First-principles data

Pb2Sn2S3Te in Pmmm
functional: HSE06
volume: 27.6 A^3/atom

BiSCl (bismuth sulfide chloride) in P3m1
functional: SevenNet-0+D3(BJ) (machine-learned potential)
volume: 27.6 A^3/atom
measured: BiSCl (Pnma): volume 25.33 Å³/atom (diffraction)

D022 vanadium trialuminide, +0.8% uniaxial strain parallel to [100]
functional: r2SCAN
volume: 14.5 A^3/atom

LaRu3B2 in P6/mmm
functional: HSE06
volume: 13.4 A^3/atom
measured: volume 13.63 Å³/atom (diffraction)

Rh5Sn in Cmmm
functional: r2SCAN
volume: 14.6 A^3/atom

SnBi4S7 in P-3m1, -1.2% uniaxial strain parallel to [11-20]
functional: vdW-DF2
volume: 28.7 A^3/atom

RbNa2As in R-3m
functional: r2SCAN
volume: 30.9 A^3/atom

TiW2CN2 in Amm2
functional: PET-OMAD-S (machine-learned potential)
volume: 10.0 A^3/atom